KF [Fm-3m], at 5 GPa by GGA-PBE (remark: without LO-TO splitting) => highest phonon wavenumber at q = 0 (without LO–TO splitting) 227 1/cm; vs experimental value: KF (Fm-3m) at ambient pressure: highest zone-centre phonon 185.8 cm⁻¹
half-Heusler ZrNiGe [F-43m] by GGA-PBE (remark: without LO-TO splitting) => highest phonon wavenumber at q = 0 (without LO–TO splitting) 243 1/cm
wurtzite GaN, -1.6% biaxial strain in the (11-20) plane by GGA-PBEsol (remark: without LO-TO splitting) => highest phonon wavenumber at q = 0 (without LO–TO splitting) 702 1/cm; vs experimental value: unstrained GaN (P63mc): highest zone-centre phonon 692 cm⁻¹ (300 K, inelastic x-ray scattering)
trigonal Al2CaC2 [P-3m1, no. 164] by SevenNet-l3i5 (machine-learned potential) (remark: without LO-TO splitting) => highest phonon wavenumber at q = 0 (without LO–TO splitting) 551 1/cm
rhombohedral YOF [R-3m], at 10 GPa by SevenNet-0 (machine-learned potential) (remark: without LO-TO splitting) => highest phonon wavenumber at q = 0 (without LO–TO splitting) 480 1/cm
PtS [P42/mmc] by PET-OMAD-S (machine-learned potential) (remark: without LO-TO splitting) => highest phonon wavenumber at q = 0 (without LO–TO splitting) 461 1/cm
cubic SnTe by GGA-PBEsol (remark: without LO-TO splitting) => highest phonon wavenumber at q = 0 (without LO–TO splitting) 36 1/cm; vs experimental value: zone-centre TO phonon 3.2 meV (rock salt, 4 K)
chalcopyrite ZnSiAs2 [I-42d, no. 122] by GGA-PBEsol (remark: without LO-TO splitting) => highest phonon wavenumber at q = 0 (without LO–TO splitting) 390 1/cm
rhombohedral LiNO3 [R-3c, no. 167], +0.8% biaxial strain in the (0001) plane by GGA-PBEsol (remark: without LO-TO splitting) => highest phonon wavenumber at q = 0 (without LO–TO splitting) 1407 1/cm; vs experimental value: unstrained LiNO3 (R-3c): highest zone-centre phonon 1385 cm⁻¹ (single crystal, polarized Raman spectroscopy)
rhombohedral HgPbO2 [R-3m, no. 166], on the lattice of BaHgO2 by r2SCAN meta-GGA (remark: without LO-TO splitting) => highest phonon wavenumber at q = 0 (without LO–TO splitting) 580 1/cm
sphalerite ZnTe, at 4.5 GPa by PET-OMAD-S (machine-learned potential) (remark: without LO-TO splitting) => highest phonon wavenumber at q = 0 (without LO–TO splitting) 210 1/cm; vs experimental value: ZnTe (zinc blende, F-43m) at ambient pressure: highest zone-centre phonon 177 cm⁻¹ (single crystal, 300 K, off-resonance Raman)
NaCl-type HfC, +1.5% shear strain between [001] and [110] by r2SCAN meta-GGA (remark: without LO-TO splitting) => highest phonon wavenumber at q = 0 (without LO–TO splitting) 425 1/cm
rhombohedral NbTa2N3 [R32, no. 155] by MACE-MPA-0 (machine-learned potential) (remark: without LO-TO splitting) => highest phonon wavenumber at q = 0 (without LO–TO splitting) 527 1/cm
c-BN by GGA-PBEsol (remark: without LO-TO splitting) => highest phonon wavenumber at q = 0 (without LO–TO splitting) 1047 1/cm; vs experimental value: highest zone-centre phonon 1056 cm⁻¹ (zinc blende (cubic), Raman scattering)
hcp Ti by PET-OMAD-S (machine-learned potential) (remark: without LO-TO splitting) => highest phonon wavenumber at q = 0 (without LO–TO splitting) 228 1/cm
HT-CoLiO2, -1.5% biaxial strain in the (0001) plane by RPBE (remark: without LO-TO splitting) => highest phonon wavenumber at q = 0 (without LO–TO splitting) 573 1/cm; vs experimental value: unstrained CoLiO2 (rhombohedral layered, R-3m): highest zone-centre phonon 595 cm⁻¹ (Raman spectroscopy)
rutile MgF2 by GGA-PBEsol (remark: without LO-TO splitting) => highest phonon wavenumber at q = 0 (without LO–TO splitting) 500 1/cm; vs experimental value: highest zone-centre phonon 515 cm⁻¹ (polarized Raman scattering at room temperature)
B2 GaRu [Pm-3m, no. 221] by PW91 (remark: without LO-TO splitting) => highest phonon wavenumber at q = 0 (without LO–TO splitting) 199 1/cm
rhombohedral AlCu [R-3m, no. 166] by PET-OMAD-S (machine-learned potential) (remark: without LO-TO splitting) => highest phonon wavenumber at q = 0 (without LO–TO splitting) 340 1/cm
CrB-type NbB [Cmcm, no. 63], -1% uniaxial strain along [010] by SevenNet-0 (machine-learned potential) (remark: without LO-TO splitting) => highest phonon wavenumber at q = 0 (without LO–TO splitting) 592 1/cm
rock-salt HfN [Fm-3m, no. 225], +3% uniaxial strain along [001], other dimensions held by GGA-PBEsol (remark: without LO-TO splitting) => highest phonon wavenumber at q = 0 (without LO–TO splitting) 501 1/cm
In2AlN2As [I-4m2] by GGA-PBEsol (remark: without LO-TO splitting) => highest phonon wavenumber at q = 0 (without LO–TO splitting) 549 1/cm
cubic Hf3ZrN4 [Pm-3m, no. 221] by GGA-PBEsol (remark: without LO-TO splitting) => highest phonon wavenumber at q = 0 (without LO–TO splitting) 524 1/cm
tetragonal NbTaTiC3 [I4mm, no. 107] by GGA-PBEsol (remark: without LO-TO splitting) => highest phonon wavenumber at q = 0 (without LO–TO splitting) 697 1/cm